Computed values

Task: estimate the SCAN result for Pt2AuCu3 (space group P4/mmm) (remark: doubtful: the average over energy may be far from the value at the Fermi level itself, and can even change the other way).
Answer: density of states within about 0.2 eV of the Fermi level 0.383 states/eV per atom

Task: estimate the GGA-PBEsol result for ScCd₂ (space group P6/mmm) (constrained to the YCd₂ lattice).
Answer: density of states within about 0.2 eV of the Fermi level 0.886 states/eV per atom, mean Fermi velocity 4.336 10⁵ m/s, Drude plasma energy (mean over directions) 5.011 eV, Drude plasma energy (in the basal plane) 4.452 eV, Drude plasma energy (along c) 5.975 eV and resistivity times mean free path, ρλ (mean over directions) 10.40 10⁻¹⁶ Ω m²

Q: What does TM give for MgZn₂O₃ (space group I4̄m2) (external pressure of 8 GPa)?
A: The calculated band gap is 1.46 eV.
Measurements on MgZn2O3 (alloy, P63mc) find a band gap of 3.99 eV (film, optical transmission).

Q: What does r²SCAN give for ZrPtGa (space group P6₃/mmc) (+0.75% strain applied along the [112̄0] axis) (remark: without LO-TO splitting)?
A: The top optical phonon is 254 cm-1.

Task: estimate the MACE-MPA-0 (machine-learned potential) result for MnPd₂Pt (space group P4/mmm) (remark: without LO-TO splitting).
Answer: top optical phonon 193 cm-1

Q: What does PET-OMAD-S (machine-learned potential) give for ordered Mo₀.₅W₀.₅Pt₅ (space group C2/m)?
A: The volume is 15.0 Å³/atom.

Q: What does HSE06+BSE give for clinocervantite (SbO₂)?
A: The refractive index at 589 nm with excitons is 2.295.
Experimentally, SbO2 (phase not stated) has a refractive index of 2 (at 589 nm, 298 K).

Q: What does r²SCAN give for Sn₂PtS₄Se₂ (space group C2/m) ((100) plane strained biaxially by +1%, remaining dimensions unchanged)?
A: The calculated smallest direct gap is 1.392 eV.

Q: What does LDA give for CsLiSe (space group P6̄m2) (remark: doubtful)?
A: The hole mass (harmonic mean over directions) is 1.117 m_e.

Q: What does GGA-PBEsol give for Ga₂Al₅Sb₇ (space group R3m)?
A: The hole mass (harmonic mean over directions) is 0.125 m_e, the shear modulus (Hill average) is 29.69 GPa, the Young's modulus (Hill average) is 75.10 GPa, the elastic constant C11 is 97.95 GPa and the elastic constant C12 is 33.62 GPa.

Task: estimate the MACE-MPA-0 (machine-learned potential) result for In₃Al₃PAs₅ (space group P3m1) (remark: without LO-TO splitting).
Answer: top optical phonon 406 cm-1

Q: What does r²SCAN+rVV10 give for SrZn₂Al₂ (space group I4/mmm) (constrained to the LaZn₂Al₂ lattice)?
A: The density of states within about 0.2 eV of the Fermi level is 0.328 states/eV per atom.